With GGA-PBE, we obtain for the (112̄0) surface plane of PbPt (P6₃/mmc, hexagonal) (film 8.6 angstroms in thickness) (remark: doubtful: it includes the strain energy of another functional's geometry) a surface formation energy of 0.74 J/m². Calculations on the (110) surface plane of NiCo₂Ti₃Si₃ (Amm2, orthorhombic) (film 6.9 angstroms in thickness) with GGA-PBE yield a workfunction of 4.20 eV. With r²SCAN, we obtain for In₂ZnTe₃Se (Cm, monoclinic) a hole effective mass (harmonic mean over directions) of 0.264 mₑ and an energy relative to the composition-weighted average of ZnIn₂Se₄ and ZnIn₂Te₄ in their I4̄2m forms of 8.297 meV/atom. With PET-OMat-S (machine-learned potential), we obtain for VCu₃SeS₃ (R3m, rhombohedral) a polycrystalline shear modulus in the Voigt-Reuss-Hill approximation of 24.88 GPa, a polycrystalline Young's modulus (Hill) of 62.36 GPa, a maximum phonon frequency at Γ (simulation cell) of 430.8 cm-1, an energy relative to the composition-weighted average of Cu₃VSe₄ and Cu₃VS₄ in their P4̄3m forms of -2.381 meV/atom, a νH of 0.253 and a longitudinal wave velocity of the polycrystalline aggregate of 4.210 km/s. Calculations on akimotoite (MgSiO3) (R-3) with PBE+D3(BJ) (remark: doubtful: it includes the strain energy of another functional's geometry) yield an E_form of -2.77 eV atom⁻¹. In experiments on MgSiO3 (R-3), the formation enthalpy is -1490 kJ/mol (ilmenite, 298 K). With DFT-LDA, we obtain for beta-Nb2N (P-31m) an E_form of -1.23 eV atom⁻¹. As measured, it has a formation enthalpy of -255.6 kJ/mol (298.15 K, combustion bomb calorimetry). With GGA-PBEsol, we obtain for the (101̄0) surface plane of NbGaC₂ (P6₃mc, hexagonal) (film 11.9 angstroms in thickness) a calculated lowest direct bandgap of 0.324 eV. With DFT-LDA, we obtain for the (111) surface plane of purple plague (AuAl₂) (Fm3̄m, cubic) (film 10.4 angstroms in thickness) a calculated band gap of 0.00 eV. Experiment gives bulk AuAl2 (Fm-3m) a band gap of 0 eV (a metal, no gap). With GGA-PBE, we obtain for a neutral tin vacancy (site 1 of 2) in Sn₄Ge₂HfSiO₁₆ (Fmmm, orthorhombic) (24-atom supercell, elemental reference states) (remark: doubtful) a formation energy E_f of 10.59 eV. Calculations on neutral antisite zinc on the tellurium sublattice in ZnCdSeTe (R3m, rhombohedral) (28 atoms per supercell) with GGA-PBE yield a mean outward NN displacement Δr around the defect of -0.022 Å and a largest displacement magnitude among host-lattice atoms of 0.189 Å. Calculations on a neutral carbon vacancy (site 1 of 2) in Ta₆C₂N (P312, trigonal) (27 atoms per supercell) with GGA-PBEsol yield a N(E) within ~0.4 eV of EF of 0.426 states/eV per atom. Calculations on FeCoB (Fmmm) with GGA-PBEsol yield a N(E) within ~0.4 eV of EF of 0.879 states/eV per atom, a DOS spin polarization near EF of -26.29 % and a highest spin moment of any atom of 1.747 μB. With PET-MAD-S 1.6+D3(BJ) (machine-learned potential), we obtain for a two-dimensional (2D) nanosheet of Bi₃Tl₂Pt₄I₃ (Cm, monoclinic) (2L) a cleavage energy Ecl of 0.45 J/m². With GGA-PBEsol, we obtain for the (112̄0) surface plane of Al₃In₂As₅ (R3m, rhombohedral) (film 4.1 angstroms in thickness) a mean nearest-neighbour distance of 2.448 Å, a film thickness t from the outermost nuclear positions of 2.827 Å and a minimum nearest-neighbour distance of 2.401 Å. With GGA-PBEsol, we obtain for NbTi₂Zr₂N₅ (Immm, orthorhombic) a unit-cell parameter a of 3.099 Å, a lattice constant b of 4.406 Å, a lattice constant c of 15.51 Å, a ρ_calc of 6.918 g/cc, a mean nearest-neighbour distance of 2.168 Å and a minimum nearest-neighbour distance of 2.147 Å. Calculations on a carbon substitutional on nitrogen (next to 6 Zr) in NbZr₂N₃ (P3̄m1, trigonal) (on 1 of 12 sublattice sites) with PET-MAD-S 1.6 (machine-learned potential) yield a ΔE_sub of 1.47 eV.